Calculated properties

According to DFT (PBEsol), Zn2GeSiAs4 (I-4) has a θ_D from elastic constants of 342.0 K.

At the r2SCAN+SOC level, ZrRuCu2 (P4/mmm) shows an electronic DOS in a window of about ±0.2 eV centered on the Fermi energy of 0.199 states/eV per atom and a mean carrier speed at the Fermi energy of 4.459 10⁵ m/s.

At the DFT (PBEsol) level, CdBe5S5Se (P3m1) shows an elastic modulus C13 of 42.15 GPa, an elastic modulus C33 of 196.3 GPa, an elastic modulus C44 of 38.92 GPa, a Poisson's ratio from the Hill-averaged bulk and shear moduli of 0.261, a longitudinal sound velocity v_l (polycrystalline) of 6.584 km s⁻¹ and a transverse sound velocity v_t of the polycrystalline aggregate of 3.745 km s⁻¹.

At the r2SCAN meta-GGA level, indium monosulfide (InS) (Pnnm) (-0.5% biaxial strain in the (001) plane) shows a computed band gap of 1.79 eV. As measured, unstrained InS (orthorhombic, Pnnm) has a band gap of 1.9 eV.

At the vdW-DF-cx level, PbMgSe2 (P-3m1) (remark: without LO-TO splitting) shows a highest phonon wavenumber at q = 0 (without LO–TO splitting) of 259 cm^-1.

According to HISS, Ni5Ta (Cmmm) has an electronic DOS in a window of about ±0.2 eV centered on the Fermi energy of 0.369 states/eV per atom.

According to DFT (PBEsol), Pt2ScLaGe2 (P-3m1) has a bulk modulus B of 124 GPa.

At the r2SCAN meta-GGA level, ZnBaOTe (Cmcm) shows a hole effective mass (harmonic mean over directions) of 0.574 mₑ.

According to AM05, In2Au (P4/mmm) has a ΔH_f of -0.13 eV/atom. Experiment gives In2Au (Fm-3m) a formation enthalpy of -18 kcal/mol (298.15 K).

At the revTPSS level, Mg2BaO3 (Immm) (remark: doubtful: it includes the strain energy of another functional's geometry) shows a ΔH_f of -2.68 eV/atom.

According to SOGGA11, orthorhombic nickel germanide (Pnma) (+3% uniaxial strain along [010]) has a volume per atom of 14.5 Å³/atom. When unstrained NiGe (Pnma) is measured, the volume is 13.40 Å³/atom (diffraction).

According to r2SCAN meta-GGA, CuZn (P-6m2) has an electronic DOS in a window of about ±0.2 eV centered on the Fermi energy of 0.290 states/eV per atom, a mean carrier speed at the Fermi energy of 10.64 10⁵ m/s, a ħω_p (directional average) of 8.942 eV, an unscreened plasma energy in the basal plane of 8.693 eV, a c-axis unscreened plasma energy of 9.420 eV and a directionally averaged resistivity–mean free path product of 7.417 10⁻¹⁶ Ω m².

At the DFT (PBEsol) level, dicalcium silicate (Ca2SiO4) (C2/c) shows a computed lowest direct band-gap energy E_dir of 4.622 eV.

According to DFT-LDA, GaIn4AsSb4 (Imm2) (-2.4% biaxial strain in the (001) plane) has a computed band gap of 0.00 eV.

At the r2SCAN meta-GGA level, InGa3NAs3 (Pmm2) shows a D_calc of 5.668 g/cm3, a nearest-neighbor distance averaged over all atoms of 2.331 Å, a unit cell dimension a of 3.879 Å, a unit cell dimension b of 3.882 Å, a lattice constant c of 10.95 Å and an average nearest-neighbor distance at the 4-coordinate In site of 2.574 Å.

At the r2SCAN+D3(BJ)-ATM level, niobium gallium carbide MAX phase (+2.4% biaxial strain in the (10-10) plane) shows a volume per atom of 14.8 Å³/atom.

According to vdW-DF3-opt1, CaSeS (Cmcm) has a volume per atom of 23.7 Å³/atom.

At the LAK level, ZnLi2Au (F-43m) shows a ΔH_f of -0.41 eV/atom.

At the DFT-LDA level, RbCs2Cl3 (P-3m1) shows a computed lowest direct band-gap energy E_dir of 4.957 eV.

At the DFT (PBEsol) level, ZnCdMg2S4 (P3m1) shows an electron effective mass of 0.19 mₑ.

According to HSE06 hybrid DFT, magnesium orthogermanate (Mg2GeO4) (Imma) (+2% uniaxial strain along [001]) has a computed lowest direct band-gap energy E_dir of 4.950 eV, an elastic strain energy of 2.275 meV/atom and a longitudinal stress in uniaxial tension (+) or compression (−) of 3.518 GPa. Experimentally, Mg2GeO4 (spinel, Fd-3m) has an optical gap of 5.1 eV (film, spectroscopic ellipsometry).

At the HSE06 hybrid DFT level, Ga3PdIr2 (P4/mmm) (remark: without LO-TO splitting) shows a highest phonon wavenumber at q = 0 (without LO–TO splitting) of 253 cm^-1.

According to r2SCAN meta-GGA, Nb3W2C5 (P-6m2) has a phonon resistivity ρ_ph perpendicular to c at T = 300 K of 32.97 μΩ cm, a c-axis electron-phonon resistivity at 300 K of 132.7 μΩ cm, an electron-phonon coupling constant λ of 0.856 and an electronic mean free path at T = 300 K of 2.707 nm.

At the r2SCAN+rVV10+SOC level, ZnHg2PbTe4 (P-4m2) shows a volume per atom of 35.4 Å³/atom.